DFT results

Formula & Space group & Case & Method & Remark & Result & lab value \\
\hline
Ti6Ge5 & Ibam & - & r²SCAN & - & V/N 15.9 Å³/atom & volume = 16.00 Å³/atom (diffraction) \\
CdS(10-10) [P6$_3$mc] grown on CdSe(10-10) [P6$_3$mc] & - & - & r2SCAN+rVV10 with HSE06 band edges & - & VBM of CdS relative to CdSe -0.554 eV; CBM of CdS relative to CdSe 0.180 eV & - \\
EuOsSi2 & P21/m & (100) surface & r²SCAN & - & electron work function 2.73 eV & - \\
I4/mmm Sr4As2O(001) on P21/c La2SiO5(10-1) & - & - & r2SCAN+rVV10 with HSE06 band edges & - & VBM of Sr$_4$As$_2$O relative to La$_2$SiO$_5$ 2.98 eV; CBM of Sr$_4$As$_2$O relative to La$_2$SiO$_5$ -1.51 eV & - \\
Pnma GeS(100) on R-3m GeSb2Te4(0001) & - & - & r2SCAN+rVV10 & - & ideal work of separation (W$_{sep}$) 0.339 J/m2; minimum distance across the interface d$_{min}$ 3.61 Å; interface dipole potential 0.00846 eV & - \\
KH(100) [Fm-3m]/BaTiO$_3$(100) [P4mm] interface & - & - & r2SCAN+rVV10 & - & ideal work of separation (W$_{sep}$) 1.83 J/m2; minimum distance across the interface d$_{min}$ 1.95 Å; interface dipole potential -2.50 eV & - \\
HfH$_2$(112) [I4/mmm]/Sc$_2$O$_3$(100) [Ia-3] stack & - & - & r2SCAN+rVV10 with HSE06 band edges & this method failed a lab check: a barrier's change between two metals on one substrate & n-type SBH 0.918 eV; p-type SBH 4.77 eV & - \\
MoP(10-11) [P-6m2]/Li$_2$O(111) [Fm-3m] interface, coincidence cell 2 & - & - & r2SCAN+rVV10 & - & minimum distance across the interface d$_{min}$ 2.11 Å; interface dipole potential 2.68 eV & - \\